Calculated properties

## As2B3Sb (space group P3m1), -2.25% biaxial strain in the (10-10) plane
PBEsol results
volume per atom: 14.4 A^3/atom

## Ge2NiPt (space group Pmc2_1)
PET-OMat-S (machine-learned potential) results
volume per atom: 15.2 A^3/atom

## GaInPSb (space group R3m)
SG4 results
volume per atom: 26.9 A^3/atom

## Al3N8Sc5 (space group P4mm)
PET-MAD-S 1.6 (machine-learned potential) results
volume per atom: 10.3 A^3/atom

## hexagonal WSi2 (space group P6222), +0.5% uniaxial strain along [1-100]
MACE-MPA-0 (machine-learned potential) results
volume per atom: 13.4 A^3/atom
measured: unstrained WSi2 (I4/mmm): volume = 13.48 Å³/atom (diffraction)

## Cd3S3TeZn (space group P3m1)
optB88-vdW results
volume per atom: 27.2 A^3/atom

## IrN2PtSr2 (space group Pmmm)
MACE-MPA-0 (machine-learned potential) results
volume per atom: 19.0 A^3/atom

## Hf3NbPd8 (space group Immm)
BEEF-vdW results
volume per atom: 17.2 A^3/atom

## CSi3 (space group P-4m2), +0.8% biaxial strain in the (001) plane
PET-OMat-S (machine-learned potential) results
volume per atom: 15.0 A^3/atom

## AlRh2W (space group P4/mmm)
AM05 results
volume per atom: 13.8 A^3/atom

## AuGaS2 (space group I-42d)
optB88-vdW results
volume per atom: 22.0 A^3/atom

## H4MgNa2 (space group I4/mmm)
PET-OMat-S+D3(BJ) (machine-learned potential) results
volume per atom: 11.8 A^3/atom

## Ba2BrCuO2 (space group R-3m)
PBEsol+U results
volume per atom: 25.1 A^3/atom
measured: volume = 25.94 Å³/atom (diffraction)

## Ba3MgO (space group Pm-3m), +1% biaxial strain in the (001) plane
PBEsol results
volume per atom: 33.5 A^3/atom

## Al2CNOY (space group R-3m)
LDA results
volume per atom: 11.9 A^3/atom

## AlAu2Mg (space group P4/mmm)
MACE-MPA-0 (machine-learned potential) results
volume per atom: 17.0 A^3/atom